First-principles data

Bi2S3Sb2Te3, Bi_Te^0 (next to 2 Bi and 1 Sb) in a sheet, 20-atom cell / HSE06 / calculated widest gap in the density of states around E_F: 0.799 eV / calculated energy of the lowest unoccupied state relative to the highest occupied state: 0.000 eV
chalcopyrite As2SnZn / HSE06 / calculated widest gap in the density of states around E_F: 0.692 eV / calculated energy of the lowest unoccupied state relative to the highest occupied state: 0.692 eV [experiment: band gap 0.73 eV]
Pb6S5Se (P-3m1), neutral S vacancy (site 1 of 3), 36-atom cell / DD-r²SCANH / calculated widest gap in the density of states around E_F: 0.613 eV / calculated energy of the lowest unoccupied state relative to the highest occupied state: 0.613 eV
B2Li3O6Sc (P21/c), F_O (site 3 of 3), 1 in 24 / r²SCAN+D3(BJ) / calculated widest gap in the density of states around E_F: 5.204 eV / calculated energy of the lowest unoccupied state relative to the highest occupied state: 0.000 eV
Al2O3 (Pm), Cd_Al (site 6 of 6), 1 in 12 / TASK / calculated widest gap in the density of states around E_F: 5.803 eV / calculated energy of the lowest unoccupied state relative to the highest occupied state: 0.071 eV [experiment: undoped Al2O3 (α, R-3c): band gap 8.8 eV (direct)]
β-OsP4 / PBEsol / calculated widest gap in the density of states around E_F: 1.187 eV / calculated energy of the lowest unoccupied state relative to the highest occupied state: 1.187 eV [experiment: band gap 0.6 eV (h, triclinic, powder, 450 to 500 K, thermal gap, twice the resistivity activation energy, resistivity vs temperature)]
Ag3O8PdSc3 (C2/m) / PBEsol / calculated widest gap in the density of states around E_F: 0.967 eV / calculated energy of the lowest unoccupied state relative to the highest occupied state: 0.967 eV
chalcopyrite AgAlS2 (I-42d), Sc_Al, 10% Sc / HSE06 / calculated widest gap in the density of states around E_F: 3.166 eV / calculated energy of the lowest unoccupied state relative to the highest occupied state: 3.166 eV [experiment: AgAlS2 (I-42d): band gap 3.19 eV (the energy of the direct band-edge exciton, at 300 K, by thermoreflectance spectroscopy, on a single crystal)]
AlAs4In3 (P3m1) / HISS / calculated widest gap in the density of states around E_F: 1.168 eV / calculated energy of the lowest unoccupied state relative to the highest occupied state: 1.168 eV
O4Sc2Sr (Cmcm) / DSH / calculated widest gap in the density of states around E_F: 5.911 eV / calculated energy of the lowest unoccupied state relative to the highest occupied state: 5.911 eV
Al6As7B (R3m), Zn_Al (site 2 of 6), 1 in 24 / r2SCAN (remark: doubtful: the moment doesn't fit the electron count, so bands are partly filled on this k-mesh) / calculated widest gap in the density of states around E_F: 0.388 eV / calculated energy of the lowest unoccupied state relative to the highest occupied state: 0.000 eV
LaO4V (I41/a), O_i^0, 48-atom cell / r²SCAN+D3(BJ) / calculated widest gap in the density of states around E_F: 3.129 eV / calculated energy of the lowest unoccupied state relative to the highest occupied state: 3.129 eV [experiment: undoped LaO4V (monoclinic monazite, P21/c): band gap 3.5 eV (powder)]
pyrite-type N2Pt, Hf_Pt, 1 in 8 / DD-PBE0 / calculated widest gap in the density of states around E_F: 0.917 eV / calculated energy of the lowest unoccupied state relative to the highest occupied state: 0.917 eV
Cs2H6Si (P-3m1), V_Si^0, 54-atom cell / HSE06 / calculated widest gap in the density of states around E_F: 2.851 eV / calculated energy of the lowest unoccupied state relative to the highest occupied state: 2.851 eV
Mg2Pb5S5Se2 (Cm), V_Se^0 (next to 6 Mg), 42-atom cell / HSE06 / calculated widest gap in the density of states around E_F: 0.312 eV / calculated energy of the lowest unoccupied state relative to the highest occupied state: 0.000 eV
sinoite (N2OSi2), Ru_Si, 25% Ru / HSE06 / calculated widest gap in the density of states around E_F: 2.359 eV / calculated energy of the lowest unoccupied state relative to the highest occupied state: 2.359 eV
AlIn5PSb5 (P1), O_i^0, 36-atom cell / HSE06 / calculated widest gap in the density of states around E_F: 0.565 eV / calculated energy of the lowest unoccupied state relative to the highest occupied state: 0.565 eV
Al4InN2P3 (R3m) / HISS / calculated widest gap in the density of states around E_F: 1.140 eV / calculated energy of the lowest unoccupied state relative to the highest occupied state: 1.140 eV
O11Sr4Zr4 (P1) / HSE06 / calculated widest gap in the density of states around E_F: 3.195 eV / calculated energy of the lowest unoccupied state relative to the highest occupied state: 1.204 eV
wurtzite SeZn (P63mc), Ta_Zn, 1 in 24 / HSE06 (remark: doubtful) / calculated widest gap in the density of states around E_F: 1.338 eV [experiment: undoped SeZn (wurtzite, P63mc): band gap 2.8 eV]
CdMgS4Zn2 (I-42m), Al_Zn, 1 in 8 / HSE06 / calculated widest gap in the density of states around E_F: 3.034 eV / calculated energy of the lowest unoccupied state relative to the highest occupied state: 0.000 eV
Mo2SSe3, sheet / r²SCAN+D3(BJ) / calculated widest gap in the density of states around E_F: 1.613 eV / calculated energy of the lowest unoccupied state relative to the highest occupied state: 1.613 eV
CsF6HPt (C2), F_i^0, 36-atom cell / HSE06 / calculated widest gap in the density of states around E_F: 3.285 eV / calculated energy of the lowest unoccupied state relative to the highest occupied state: 0.101 eV / net μ_spin per cell: 1 Bohr magnetons / maximum spin magnetic moment on a single atom: 0.392 Bohr magnetons
Zr9Si15GeC23 (P31m) / HSE06 / calculated widest gap in the density of states around E_F: 0.952 eV / calculated energy of the lowest unoccupied state relative to the highest occupied state: 0.952 eV